Calculated properties

With HSE12, we obtain for NiPt$_4$Fe$_4$ (I4/mmm) (at 8 GPa) a calculated energy gap of 0.00 eV.
With DFT-r2SCAN, we obtain for Ni3Pt2Ga (Cmmm) (on the lattice of Ni3Cu2Ga) a calculated energy gap of 0.00 eV.
With r2SCAN+D3(BJ), we obtain for BaCdNH (P63mc) a calculated energy gap of 1.35 eV.
With DFT-HSE06, we obtain for TaMoIrRh (Pmmm) (on the lattice of WMoIrRh) a calculated energy gap of 0.00 eV.
With DFT (LDA), we obtain for In$_2$RuZr$_6$ (P$\bar{6}$2m) a calculated energy gap of 0.00 eV.
Calculations on Cu2YMnSe4 (I-42m) with MS-PBEl yield a calculated energy gap of 0.00 eV.
With DFT-HSE06, we obtain for Cu4SnSiS6 (Cm) a calculated energy gap of 0.76 eV. Experimentally, Cu2Sn0.5Si0.5S3 (alloy, Cc) has a band gap of 1.4 eV.
With TM, we obtain for Rh$_2$V (I4/mmm) a calculated energy gap of 0.00 eV.
With DFT-PBEsol, we obtain for AlGaAsSb (P2/m) a calculated energy gap of 0.00 eV.
With mBJ, we obtain for Ta$_2$YLaO$_8$ (C2) (+2% biaxial strain in the (001) plane) a calculated energy gap of 5.09 eV.
Calculations on ordered Si$_{0.75}$Ge$_{0.25}$O$_2$ (I$\bar{4}$2m) with r2SCAN+D3(BJ) yield a calculated energy gap of 4.57 eV.
With rMS-RPBEl, we obtain for Bi$_2$NiLa (P4/nmm) a calculated energy gap of 0.00 eV.